Simulation summary

tantalum monohydride [F-43m, No. 216], element: H; PET-OMat, harmonic (on a structure that the potential relaxed and DFT didn't); lowest optical phonon at Γ (negative if imaginary) by a learned potential 1304 cm⁻¹; highest phonon at Γ without the LO shift by a learned potential 1304 cm⁻¹; lowest phonon among the waves that double the cell (negative if imaginary) by a learned potential 74 cm⁻¹; most imaginary phonon (negative, or 0 if there is none) by a learned potential -46 cm⁻¹; top of the phonon spectrum by a learned potential 1378 cm⁻¹
Cs2NaRhF6 [Fm-3m, No. 225]; a learned potential, harmonic, on a structure that the potential relaxed and DFT didn't; lowest optical phonon at Γ (negative if imaginary) by a learned potential 81 cm⁻¹; highest phonon at Γ without the LO shift by a learned potential 534 cm⁻¹; lowest phonon among the waves that double the cell (negative if imaginary) by a learned potential 55 cm⁻¹; most imaginary phonon (negative, or 0 if there is none) by a learned potential 0 cm⁻¹; top of the phonon spectrum by a learned potential 550 cm⁻¹; mean phonon frequency by a learned potential 234 cm⁻¹
calcium magnesium tungstate [R3, No. 146]; a learned potential, harmonic, on a structure that the potential relaxed and DFT didn't; lowest optical phonon at Γ (negative if imaginary) by a learned potential 30 cm⁻¹; highest phonon at Γ without the LO shift by a learned potential 863 cm⁻¹; lowest phonon among the waves that double the cell (negative if imaginary) by a learned potential 58 cm⁻¹; most imaginary phonon (negative, or 0 if there is none) by a learned potential 0 cm⁻¹; top of the phonon spectrum by a learned potential 866 cm⁻¹; mean phonon frequency by a learned potential 356 cm⁻¹; vs lab value: Ca2MgWO6 (P21/c): highest zone-centre phonon 836 cm⁻¹ (powder, Raman)
iodine heptafluoride [Pmn21, No. 31]; a learned potential, harmonic, on a structure that the potential relaxed and DFT didn't; lowest optical phonon at Γ (negative if imaginary) by a learned potential 23 cm⁻¹; highest phonon at Γ without the LO shift by a learned potential 760 cm⁻¹; lowest phonon among the waves that double the cell (negative if imaginary) by a learned potential 15 cm⁻¹; most imaginary phonon (negative, or 0 if there is none) by a learned potential 0 cm⁻¹; top of the phonon spectrum by a learned potential 785 cm⁻¹; mean phonon frequency by a learned potential 355 cm⁻¹
ThB2P2O10 [Pc, No. 7]; PET-MAD, harmonic, on a structure that the potential relaxed and DFT didn't; lowest optical phonon at Γ (negative if imaginary) by a learned potential 61 cm⁻¹; highest phonon at Γ without the LO shift by a learned potential 1419 cm⁻¹; lowest phonon among the waves that double the cell (negative if imaginary) by a learned potential 26 cm⁻¹; most imaginary phonon (negative, or 0 if there is none) by a learned potential 0 cm⁻¹; top of the phonon spectrum by a learned potential 1445 cm⁻¹; mean phonon frequency by a learned potential 547 cm⁻¹
RbNaTl2Se4 [I422, No. 97], element: Na; a learned potential, harmonic, on a structure that the potential relaxed and DFT didn't; lowest optical phonon at Γ (negative if imaginary) by a learned potential -21 cm⁻¹; highest phonon at Γ without the LO shift by a learned potential 205 cm⁻¹; lowest phonon among the waves that double the cell (negative if imaginary) by a learned potential -27 cm⁻¹; most imaginary phonon (negative, or 0 if there is none) by a learned potential -27 cm⁻¹; top of the phonon spectrum by a learned potential 205 cm⁻¹
potassium peroxide [Immm, No. 71]; a learned potential, harmonic, on a structure that the potential relaxed and DFT didn't; lowest optical phonon at Γ (negative if imaginary) by a learned potential 145 cm⁻¹; highest phonon at Γ without the LO shift by a learned potential 790 cm⁻¹; lowest phonon among the waves that double the cell (negative if imaginary) by a learned potential 58 cm⁻¹; most imaginary phonon (negative, or 0 if there is none) by a learned potential 0 cm⁻¹; top of the phonon spectrum by a learned potential 796 cm⁻¹; mean phonon frequency by a learned potential 236 cm⁻¹; vs lab value: K2O2 (Cmce): highest zone-centre phonon 762 cm⁻¹ (powder, Raman)
GdRu2H6 [P6/mmm, No. 191], element: H; a learned potential, harmonic, on a structure that the potential relaxed and DFT didn't; lowest optical phonon at Γ (negative if imaginary) by a learned potential -70 cm⁻¹; highest phonon at Γ without the LO shift by a learned potential 1535 cm⁻¹; lowest phonon among the waves that double the cell (negative if imaginary) by a learned potential -87 cm⁻¹; most imaginary phonon (negative, or 0 if there is none) by a learned potential -87 cm⁻¹; top of the phonon spectrum by a learned potential 1535 cm⁻¹
CuAuBe2 [Fm-3m], element: Au; a learned potential, harmonic, on a structure that the potential relaxed and DFT didn't; lowest optical phonon at Γ (negative if imaginary) by a learned potential 144 cm⁻¹; highest phonon at Γ without the LO shift by a learned potential 379 cm⁻¹; lowest phonon among the waves that double the cell (negative if imaginary) by a learned potential 66 cm⁻¹; most imaginary phonon (negative, or 0 if there is none) by a learned potential 0 cm⁻¹; top of the phonon spectrum by a learned potential 416 cm⁻¹; mean phonon frequency by a learned potential 247 cm⁻¹
CsKTa2S6 [P1, No. 1], element: K; a learned potential, harmonic, on a structure that the potential relaxed and DFT didn't; lowest optical phonon at Γ (negative if imaginary) by a learned potential 27 cm⁻¹; highest phonon at Γ without the LO shift by a learned potential 449 cm⁻¹; lowest phonon among the waves that double the cell (negative if imaginary) by a learned potential 15 cm⁻¹; most imaginary phonon (negative, or 0 if there is none) by a learned potential 0 cm⁻¹; top of the phonon spectrum by a learned potential 453 cm⁻¹; mean phonon frequency by a learned potential 183 cm⁻¹
LiPd2H2 [I4/mmm, No. 139], element: H; a learned potential, harmonic, on a structure that the potential relaxed and DFT didn't; lowest optical phonon at Γ (negative if imaginary) by a learned potential 67 cm⁻¹; highest phonon at Γ without the LO shift by a learned potential 828 cm⁻¹; lowest phonon among the waves that double the cell (negative if imaginary) by a learned potential 39 cm⁻¹; most imaginary phonon (negative, or 0 if there is none) by a learned potential 0 cm⁻¹; top of the phonon spectrum by a learned potential 869 cm⁻¹; mean phonon frequency by a learned potential 393 cm⁻¹
LiPtH2 [R-3m, No. 166]; PET-MAD, harmonic (on a structure that the potential relaxed and DFT didn't); lowest optical phonon at Γ (negative if imaginary) by a learned potential 286 cm⁻¹; highest phonon at Γ without the LO shift by a learned potential 2257 cm⁻¹; lowest phonon among the waves that double the cell (negative if imaginary) by a learned potential 62 cm⁻¹; most imaginary phonon (negative, or 0 if there is none) by a learned potential 0 cm⁻¹; top of the phonon spectrum by a learned potential 2257 cm⁻¹; mean phonon frequency by a learned potential 756 cm⁻¹
Ba2PbBrCl5 [Cm, No. 8]; a learned potential, harmonic, on a structure that the potential relaxed and DFT didn't; lowest optical phonon at Γ (negative if imaginary) by a learned potential 25 cm⁻¹; highest phonon at Γ without the LO shift by a learned potential 203 cm⁻¹; lowest phonon among the waves that double the cell (negative if imaginary) by a learned potential 18 cm⁻¹; most imaginary phonon (negative, or 0 if there is none) by a learned potential 0 cm⁻¹; top of the phonon spectrum by a learned potential 218 cm⁻¹; mean phonon frequency by a learned potential 116 cm⁻¹
LaPtSn [P-62m]; a learned potential, harmonic, on a structure that the potential relaxed and DFT didn't; lowest optical phonon at Γ (negative if imaginary) by a learned potential 71 cm⁻¹; highest phonon at Γ without the LO shift by a learned potential 172 cm⁻¹; lowest phonon among the waves that double the cell (negative if imaginary) by a learned potential 49 cm⁻¹; most imaginary phonon (negative, or 0 if there is none) by a learned potential 0 cm⁻¹; top of the phonon spectrum by a learned potential 179 cm⁻¹; mean phonon frequency by a learned potential 109 cm⁻¹
Cd2Pb3 [I4/mmm]; a learned potential, harmonic, on a structure that the potential relaxed and DFT didn't; lowest optical phonon at Γ (negative if imaginary) by a learned potential 22 cm⁻¹; highest phonon at Γ without the LO shift by a learned potential 105 cm⁻¹; lowest phonon among the waves that double the cell (negative if imaginary) by a learned potential 9 cm⁻¹; most imaginary phonon (negative, or 0 if there is none) by a learned potential 0 cm⁻¹; top of the phonon spectrum by a learned potential 108 cm⁻¹; mean phonon frequency by a learned potential 56 cm⁻¹
rubidium indium diselenide [I4/mcm, No. 140]; a learned potential, harmonic, on a structure that the potential relaxed and DFT didn't; lowest optical phonon at Γ (negative if imaginary) by a learned potential 64 cm⁻¹; highest phonon at Γ without the LO shift by a learned potential 240 cm⁻¹; lowest phonon among the waves that double the cell (negative if imaginary) by a learned potential 35 cm⁻¹; most imaginary phonon (negative, or 0 if there is none) by a learned potential 0 cm⁻¹; top of the phonon spectrum by a learned potential 241 cm⁻¹; mean phonon frequency by a learned potential 119 cm⁻¹
LaPt4Bi [F-43m, No. 216]; PET-MAD, harmonic (on a structure that the potential relaxed and DFT didn't); lowest optical phonon at Γ (negative if imaginary) by a learned potential -28 cm⁻¹; highest phonon at Γ without the LO shift by a learned potential 188 cm⁻¹; lowest phonon among the waves that double the cell (negative if imaginary) by a learned potential -31 cm⁻¹; most imaginary phonon (negative, or 0 if there is none) by a learned potential -31 cm⁻¹; top of the phonon spectrum by a learned potential 188 cm⁻¹
LiCoAs [P4/nmm, No. 129]; a learned potential, harmonic, on a structure that the potential relaxed and DFT didn't; lowest optical phonon at Γ (negative if imaginary) by a learned potential 138 cm⁻¹; highest phonon at Γ without the LO shift by a learned potential 363 cm⁻¹; lowest phonon among the waves that double the cell (negative if imaginary) by a learned potential 42 cm⁻¹; most imaginary phonon (negative, or 0 if there is none) by a learned potential 0 cm⁻¹; top of the phonon spectrum by a learned potential 376 cm⁻¹; mean phonon frequency by a learned potential 234 cm⁻¹
Ti3O [P-31m]; PET-MAD, harmonic (on a structure that the potential relaxed and DFT didn't); lowest optical phonon at Γ (negative if imaginary) by a learned potential 163 cm⁻¹; highest phonon at Γ without the LO shift by a learned potential 466 cm⁻¹; lowest phonon among the waves that double the cell (negative if imaginary) by a learned potential 108 cm⁻¹; most imaginary phonon (negative, or 0 if there is none) by a learned potential 0 cm⁻¹; top of the phonon spectrum by a learned potential 466 cm⁻¹; mean phonon frequency by a learned potential 283 cm⁻¹
Ca4BiAsI2 [R-3m, No. 166]; a learned potential, harmonic, on a structure that the potential relaxed and DFT didn't; lowest optical phonon at Γ (negative if imaginary) by a learned potential 36 cm⁻¹; highest phonon at Γ without the LO shift by a learned potential 225 cm⁻¹; lowest phonon among the waves that double the cell (negative if imaginary) by a learned potential 19 cm⁻¹; most imaginary phonon (negative, or 0 if there is none) by a learned potential 0 cm⁻¹; top of the phonon spectrum by a learned potential 237 cm⁻¹; mean phonon frequency by a learned potential 121 cm⁻¹
TiNb2Ge2 [P4/mbm, No. 127], element: Ge; a learned potential, harmonic, on a structure that the potential relaxed and DFT didn't; lowest optical phonon at Γ (negative if imaginary) by a learned potential 116 cm⁻¹; highest phonon at Γ without the LO shift by a learned potential 328 cm⁻¹; lowest phonon among the waves that double the cell (negative if imaginary) by a learned potential 85 cm⁻¹; most imaginary phonon (negative, or 0 if there is none) by a learned potential 0 cm⁻¹; top of the phonon spectrum by a learned potential 328 cm⁻¹; mean phonon frequency by a learned potential 210 cm⁻¹
Cs3Li2GeAs3 [P-62m, No. 189]; a learned potential, harmonic, on a structure that the potential relaxed and DFT didn't; lowest optical phonon at Γ (negative if imaginary) by a learned potential 58 cm⁻¹; highest phonon at Γ without the LO shift by a learned potential 357 cm⁻¹; lowest phonon among the waves that double the cell (negative if imaginary) by a learned potential 38 cm⁻¹; most imaginary phonon (negative, or 0 if there is none) by a learned potential 0 cm⁻¹; top of the phonon spectrum by a learned potential 378 cm⁻¹; mean phonon frequency by a learned potential 152 cm⁻¹
HfZr2N3 [R-3m]; PET-MAD, harmonic (on a structure that the potential relaxed and DFT didn't); lowest optical phonon at Γ (negative if imaginary) by a learned potential 112 cm⁻¹; highest phonon at Γ without the LO shift by a learned potential 598 cm⁻¹; lowest phonon among the waves that double the cell (negative if imaginary) by a learned potential 66 cm⁻¹; most imaginary phonon (negative, or 0 if there is none) by a learned potential 0 cm⁻¹; top of the phonon spectrum by a learned potential 612 cm⁻¹; mean phonon frequency by a learned potential 336 cm⁻¹
Tl2CdSnTe4 [I-42m], element: Tl; PET-MAD, harmonic (on a structure that the potential relaxed and DFT didn't); lowest optical phonon at Γ (negative if imaginary) by a learned potential 14 cm⁻¹; highest phonon at Γ without the LO shift by a learned potential 185 cm⁻¹; lowest phonon among the waves that double the cell (negative if imaginary) by a learned potential 10 cm⁻¹; most imaginary phonon (negative, or 0 if there is none) by a learned potential 0 cm⁻¹; top of the phonon spectrum by a learned potential 187 cm⁻¹; mean phonon frequency by a learned potential 77 cm⁻¹
Hf3Ir3Ge2Si [P-62m, No. 189]; a learned potential, harmonic, on a structure that the potential relaxed and DFT didn't; lowest optical phonon at Γ (negative if imaginary) by a learned potential 35 cm⁻¹; highest phonon at Γ without the LO shift by a learned potential 374 cm⁻¹; lowest phonon among the waves that double the cell (negative if imaginary) by a learned potential 26 cm⁻¹; most imaginary phonon (negative, or 0 if there is none) by a learned potential 0 cm⁻¹; top of the phonon spectrum by a learned potential 393 cm⁻¹; mean phonon frequency by a learned potential 169 cm⁻¹
Li9B3Sb2 [C2/m, No. 12]; a learned potential, harmonic, on a structure that the potential relaxed and DFT didn't; lowest optical phonon at Γ (negative if imaginary) by a learned potential 31 cm⁻¹; highest phonon at Γ without the LO shift by a learned potential 1416 cm⁻¹; lowest phonon among the waves that double the cell (negative if imaginary) by a learned potential -55 cm⁻¹; most imaginary phonon (negative, or 0 if there is none) by a learned potential -66 cm⁻¹; top of the phonon spectrum by a learned potential 1507 cm⁻¹
ZnAl2GeN4 [Pmn21, No. 31], element: Ge; a learned potential, harmonic, on a structure that the potential relaxed and DFT didn't; lowest optical phonon at Γ (negative if imaginary) by a learned potential 144 cm⁻¹; highest phonon at Γ without the LO shift by a learned potential 810 cm⁻¹; lowest phonon among the waves that double the cell (negative if imaginary) by a learned potential 119 cm⁻¹; most imaginary phonon (negative, or 0 if there is none) by a learned potential 0 cm⁻¹; top of the phonon spectrum by a learned potential 907 cm⁻¹; mean phonon frequency by a learned potential 482 cm⁻¹
lithium borohydride [P42/mnm, No. 136]; a learned potential, harmonic, on a structure that the potential relaxed and DFT didn't; lowest optical phonon at Γ (negative if imaginary) by a learned potential 167 cm⁻¹; highest phonon at Γ without the LO shift by a learned potential 2479 cm⁻¹; lowest phonon among the waves that double the cell (negative if imaginary) by a learned potential 53 cm⁻¹; most imaginary phonon (negative, or 0 if there is none) by a learned potential 0 cm⁻¹; top of the phonon spectrum by a learned potential 2480 cm⁻¹; mean phonon frequency by a learned potential 1038 cm⁻¹
LiCuIn2O4 [P-3m1], element: Li; a learned potential, harmonic, on a structure that the potential relaxed and DFT didn't; lowest optical phonon at Γ (negative if imaginary) by a learned potential 45 cm⁻¹; highest phonon at Γ without the LO shift by a learned potential 720 cm⁻¹; lowest phonon among the waves that double the cell (negative if imaginary) by a learned potential 25 cm⁻¹; most imaginary phonon (negative, or 0 if there is none) by a learned potential 0 cm⁻¹; top of the phonon spectrum by a learned potential 754 cm⁻¹; mean phonon frequency by a learned potential 315 cm⁻¹
Na8SnSi6O18 [R-3m, No. 166], element: Na; a learned potential, harmonic, on a structure that the potential relaxed and DFT didn't; lowest optical phonon at Γ (negative if imaginary) by a learned potential 33 cm⁻¹; highest phonon at Γ without the LO shift by a learned potential 1124 cm⁻¹; lowest phonon among the waves that double the cell (negative if imaginary) by a learned potential -103 cm⁻¹; most imaginary phonon (negative, or 0 if there is none) by a learned potential -103 cm⁻¹; top of the phonon spectrum by a learned potential 1213 cm⁻¹
lithium tetrafluoroborate [Imma, No. 74]; a learned potential, harmonic, on a structure that the potential relaxed and DFT didn't; lowest optical phonon at Γ (negative if imaginary) by a learned potential 56 cm⁻¹; highest phonon at Γ without the LO shift by a learned potential 1221 cm⁻¹; lowest phonon among the waves that double the cell (negative if imaginary) by a learned potential 46 cm⁻¹; most imaginary phonon (negative, or 0 if there is none) by a learned potential 0 cm⁻¹; top of the phonon spectrum by a learned potential 1259 cm⁻¹; mean phonon frequency by a learned potential 457 cm⁻¹
L10 NiZn, element: Zn; PET-OMAD, harmonic (on a structure that the potential relaxed and DFT didn't); lowest optical phonon at Γ (negative if imaginary) by a learned potential 219 cm⁻¹; highest phonon at Γ without the LO shift by a learned potential 264 cm⁻¹; lowest phonon among the waves that double the cell (negative if imaginary) by a learned potential 89 cm⁻¹; most imaginary phonon (negative, or 0 if there is none) by a learned potential 0 cm⁻¹; top of the phonon spectrum by a learned potential 279 cm⁻¹; mean phonon frequency by a learned potential 185 cm⁻¹